DFT results

Compound & Space group & System & measured & Functional & Remark & Result \\
\hline
thallium(I) oxide & R-3m & - & volume 22.51 Å³/atom (diffraction) & LDA & - & volume 21.4 Å³ per atom \\
Ta3WS6 & R3 & - & - & HSE06 & doubtful: it includes the strain energy of another functional's geometry & energy of formation -0.82 eV per atom \\
lead iridium fluoride (PbIrF6) & R-3 & - & - & HLE17 & - & density of states within about 0.2 eV of the Fermi level 0.889 states/eV per atom; spin polarisation near the Fermi level -99.90 %; largest spin moment on one atom 0.680 μB \\
Zr2NbRh2 intermetallic & Immm & - & - & HISS & - & bulk modulus 178 GPa \\
tin cadmium sulfide (SnCdS2) & P-3m1 & - & - & GGA-PBEsol & without LO-TO splitting & top optical phonon 237 cm⁻¹ \\
FeNi4Cu3 intermetallic & P4/mmm & - & - & PBEsol+DMFT & - & largest lasting moment of a d shell in the paramagnet 2.059 μB; largest instantaneous moment of a d shell 2.491 μB \\
Al3In2As4Sb & Imm2 & - & - & GGA-PBEsol & - & calculated smallest direct gap 0.469 eV \\
NiAg6 & I4/mmm & - & - & MACE-MPA-0 (machine-learned potential) & - & bulk modulus 89 GPa \\
LiMgPdPb intermetallic & F-43m & - & - & LDA & doubtful: it includes the strain energy of another functional's geometry & energy of formation -0.47 eV per atom \\
Ti2NbCo6Ni3 intermetallic & R3m & - & - & GGA-PBEsol & without LO-TO splitting & top optical phonon 302 cm⁻¹ \\
MoNb3Se2Te6 & P3m1 & -1% uniaxial strain along [1-100] & - & LDA & - & density of states within about 0.4 eV of the Fermi level 0.680 states/eV per atom \\
Hf2PtS6 & P-3m1 & - & - & r²SCAN+rVV10 & - & mean electron mass 0.59 electron masses \\